{"formula": "MgHg2ZnTe4", "sg": "P3m1", "xc": "GW (G0W0 from r²SCAN)", "computed minimum direct energy gap [eV]": 0.845}
{"formula": "Hf2SnS2Se4", "sg": "P3m1", "case": "(0001) plane strained biaxially by +3%", "xc": "HSE06+D3(BJ)", "computed minimum direct energy gap [eV]": 2.032, "ΔE vs. the undeformed cell [meV per atom]": 19.66, "mean biaxial stress (tension positive) [GPa]": 4.375}
{"formula": "GaScIn2N4", "sg": "Cm", "case": "(100) plane strained biaxially by +2%", "xc": "DFT (r2SCAN)", "computed minimum direct energy gap [eV]": 1.628}
{"formula": "Ba2ZrPbO6", "sg": "Fm-3m", "case": "+1% uniaxial strain along [111]", "xc": "vdW-DF-C09", "computed minimum direct energy gap [eV]": 1.913}
{"formula": "magnesium nitride chloride", "sg": "R-3m", "xc": "LAK", "computed minimum direct energy gap [eV]": 3.371}
{"formula": "CdTlPSe", "sg": "R3m", "xc": "WC", "remark": "doubtful: the gap is so narrow that the bands may be crossed or inverted", "computed minimum direct energy gap [eV]": 0.023}
{"formula": "GaAl3N4", "sg": "R-3m", "case": "(0001) plane strained biaxially by -3%", "xc": "MN15", "computed minimum direct energy gap [eV]": 7.938, "measured": "Al0.75Ga0.25N (alloy, wurtzite, P63mc): band gap 5.25 eV (film, 300 K, deep-UV photoluminescence)"}
{"formula": "OsSbS", "sg": "P21/c", "xc": "r²SCANh", "computed minimum direct energy gap [eV]": 1.995, "measured": "band gap 1.2 eV (powder, 300 K, handbook value)"}
{"formula": "RbKCa2Sb2", "sg": "P4mm", "xc": "GW (G0W0 from HSE06)", "computed minimum direct energy gap [eV]": 2.736}
{"formula": "KI2", "sg": "R-3m", "xc": "hybrid DFT (HSE06)", "computed minimum direct energy gap [eV]": 2.096}
{"formula": "Cd3MgSe4", "sg": "R3m", "xc": "HSE12s", "computed minimum direct energy gap [eV]": 1.905}
{"formula": "RbIrS2", "sg": "R-3m", "xc": "WC", "computed minimum direct energy gap [eV]": 1.264}
{"formula": "In4SbP3", "sg": "Cm", "xc": "hybrid DFT (HSE06)", "computed minimum direct energy gap [eV]": 0.486}
{"formula": "cesium lead chloride", "sg": "R-3c", "case": "with the lattice vectors of CsPbBr3", "xc": "hybrid DFT (HSE06)", "computed minimum direct energy gap [eV]": 3.367}
{"formula": "Na2LiAg3C6", "sg": "R32", "case": "+2.25% uniaxial strain along [11-20]", "xc": "PBEsol+D3", "computed minimum direct energy gap [eV]": 2.084}
{"formula": "Rb2SnMg2Te4", "sg": "C2/m", "xc": "HSEsol", "computed minimum direct energy gap [eV]": 1.848, "directionally averaged hole effective mass (harmonic mean) [mₑ]": 0.600}